Calculated properties

Compound & Space group & Case & Functional & Mean atomic volume [Å^3/atom] & experimental value \\
\hline
monoclinic PbGe2Te3 & Cm & +1% isotropic strain within the (001) plane & PBEsol & 29.1 & - \\
monoclinic LiSbS & C2/m & pressurized to 3 GPa & HSE06 & 21.0 & - \\
orthorhombic GaAl3N3P & Amm2 & pressurized to 10 GPa & r2SCAN & 12.0 & - \\
rhombohedral SrPd2Sb & R-3m & - & BEEF-vdW & 24.7 & - \\
MoIrGeSi & P4mm & - & HSE06 & 13.8 & - \\
rhombohedral LuInSe2 & R-3m & - & r2SCAN & 27.6 & - \\
trigonal LiRhS2 & P-3m1 & - & PBEsol & 15.3 & - \\
trigonal VWSi2C4 & P3m1 & - & HSE06 & 11.0 & - \\
orthorhombic HfMoGe & Pnma & +1.5% isotropic strain within the (100) plane & PBEsol & 17.0 & - \\
rhombohedral Se & R-3 & at 8 GPa & LDA & 19.9 & Se (R-3) at ambient pressure: volume = 27.51 Å³/atom (diffraction) \\
cubic Laves phase ZrCo2 & - & - & MS2 & 13.2 & volume = 13.89 Å³/atom (diffraction) \\
orthorhombic CsAlSeS & Ama2 & - & MS2 & 36.5 & - \\
tetragonal CsLiS & P4/nmm & - & LAK & 26.5 & - \\
trigonal Fe7Al2 & P-3m1 & - & MEAM (force field) & 12.0 & - \\
BaS3 & Aea2 & - & PBEsol+D3(BJ) & 25.6 & BaS3 (P21212): volume = 24.16 Å³/atom (diffraction) \\
monoclinic V4CN & C2/m & - & PBEsol & 10.4 & - \\
cubic Ir2AlSi & Fm-3m & - & TM & 13.2 & - \\
monoclinic K2NaH2F & Cm & - & SevenNet-0 (machine-learned potential) & 19.2 & - \\
tetragonal LiAgIn2Se4 & I-4 & - & r2SCAN & 27.2 & - \\
tetragonal ScTiZr6Cu4 & I4mm & - & HSE06 & 18.9 & - \\
Ba2La4SO7 & R3m & +1.5% biaxial strain in the (0001) plane & r2SCAN & 22.1 & - \\
cubic Ta2VMo & Fm-3m & - & BLYP & 17.0 & - \\
tetragonal Ta2Nb2NiPd & P4mm & - & optB88-vdW & 16.4 & - \\
trigonal ordered In0.5Ga0.5As & P3m1 & - & SCAN & 25.5 & - \\
monoclinic KLu2NbO6 & C2/m & - & PBEsol & 13.2 & - \\
YCuAs & P63/mmc & - & PET-OMAD-S (machine-learned potential) & 18.4 & - \\
orthorhombic Rb2K3AgO2Te & Pmm2 & +3% isotropic strain within the (100) plane & r2SCAN & 33.0 & - \\
monoclinic In3Se2S2 & C2/m & - & SG4 & 23.1 & - \\
cubic MgPdCuSi & F-43m & - & LDA & 13.3 & - \\
cubic Ni4SnSiO8 & F-43m & pressurized to 4 GPa & r2SCAN & 10.0 & - \\
wurtzite BeTe & - & - & HSE06 & 22.3 & - \\
Zr2InAl & I-4m2 & - & rev-vdW-DF2 & 21.2 & - \\